First-principles data

* hcp K [P63/mmc]: PET-OMAD-S (machine-learned potential) volume 71.0 Å³/atom [observed: K (Im-3m): volume 72.23 Å³/atom (78 K, diffraction)]
* Pb$_2$SrIrO$_6$ [Fm-3m]: SevenNet-l3i5 (machine-learned potential) volume 15.5 Å³/atom
* Cd2ZnSe3 [P3m1], -1.5% biaxial strain in the (11-20) plane: DFT-PBEsol volume 25.9 Å³/atom
* SiZrO$_4$ [I-4m2]: SevenNet-l3i5 (machine-learned potential) volume 11.9 Å³/atom [observed: SiZrO4 (I41/amd): volume 10.95 Å³/atom (diffraction)]
* TaWS$_2$Se$_2$ [C2/m]: DFT (LDA) volume 18.8 Å³/atom
* Al$_2$Sn [I4/mmm]: DFT-PBE volume 20.8 Å³/atom
* CdAs$_2$O$_6$ [P-31m], +1% biaxial strain parallel to (0001): DFT-PBEsol volume 11.3 Å³/atom [observed: unstrained CdAs2O6 (P-31m): volume 10.91 Å³/atom (293 K, diffraction)]
* vacancy-ordered double perovskite Rb2TeCl6 [Fm-3m]: DFT-r2SCAN volume 30.2 Å³/atom [observed: volume 29.77 Å³/atom (diffraction)]
* Au$_5$Ag$_2$ [R-3m], -0.75% biaxial strain parallel to (0001): EAM (force field) volume 16.8 Å³/atom
* Hf$_6$CN$_5$ [P-3m1], uniaxial strain ∥ [1-100]: -1%: PET-OMat-S (machine-learned potential) volume 11.8 Å³/atom
* TiW4 [Fmmm]: PET-OMat-S (machine-learned potential) volume 16.2 Å³/atom
* Sr$_2$MnO$_4$ [I4/mmm]: SevenNet-0 (machine-learned potential) volume 13.4 Å³/atom [observed: volume 12.80 Å³/atom (diffraction)]
* CsO$_3$Cl [P2$_1$/m]: PBEsol+D3 volume 19.7 Å³/atom [observed: CsO3Cl (R3m): volume 19.67 Å³/atom (298 K, diffraction)]
* CdZnTe$_2$ [P3m1]: PET-OMat-S (machine-learned potential) volume 32.9 Å³/atom
* CaGa$_2$ [R-3m]: DFT-PBE volume 25.2 Å³/atom
* hcp Ru [P6$_3$/mmc], at a pressure of 2.5 GPa: EAM (force field) volume 13.5 Å³/atom [observed: Ru (P63/mmc) at ambient pressure: volume 13.57 Å³/atom (diffraction)]
* CSi$_7$ [Amm2], uniaxial strain ∥ [010]: +1%: DFT-PBEsol volume 17.4 Å³/atom
* hexagonal close-packed Ti, uniaxial strain ∥ [1-100]: +0.5%: DFT-PBE volume 17.4 Å³/atom [observed: unstrained Ti (P63/mmc): volume 17.64 Å³/atom (diffraction)]
* CdSnO$_2$ [P4mm]: DFT (LDA) volume 16.1 Å³/atom
* rutile-type ZrO$_2$ [P4$_2$/mnm], +1.2% biaxial strain parallel to (001): DFT-PBE volume 13.3 Å³/atom [observed: unstrained ZrO2 (P21/c): volume 11.70 Å³/atom (diffraction)]
* GeSc2Se2Te2 [R3m], at 1 GPa: DFT (LDA) volume 25.5 Å³/atom
* In$_2$GaN$_2$Sb [P3m1]: DFT-PBEsol volume 18.4 Å³/atom
* delta-Pd$_2$Al$_3$ [P-3m1], +1.5% biaxial strain parallel to (11-20): MEAM (force field) volume 15.0 Å³/atom
* Cd$_3$B$_2$Ge$_3$C$_2$ [P-6m2]: PET-OMAD-S (machine-learned potential) volume 15.3 Å³/atom
* AgFe6VO12 [P-1]: PBE+U volume 10.6 Å³/atom
* BaPbZr$_2$O$_6$ [Pmm2]: r2SCAN+rVV10 volume 14.6 Å³/atom
* TaNb$_2$P$_3$ [I4/mmm]: CHGNet 0.3.0 (machine-learned potential) (remark: doubtful: it relaxed to a cell whose proportions differ from the given one's by over 8%) volume 16.7 Å³/atom
* CsHgVF$_6$ [Imma]: PBE+U volume 18.2 Å³/atom
* Bi$_2$MnFeO$_6$ [P4/mmm], at a pressure of 8 GPa: DFT-PBE volume 11.1 Å³/atom
* K$_2$ZnMnF$_7$ [Imma]: PBE+U volume 15.2 Å³/atom
* CaCO$_3$ [Pnma], uniaxial strain ∥ [001]: -1%: PET-MAD-S 1.6 (machine-learned potential) volume 12.4 Å³/atom [observed: unstrained CaCO3 (Pnma): volume 11.35 Å³/atom (diffraction)]
* InGa2P2As [P3m1]: DFT-PBEsol volume 22.7 Å³/atom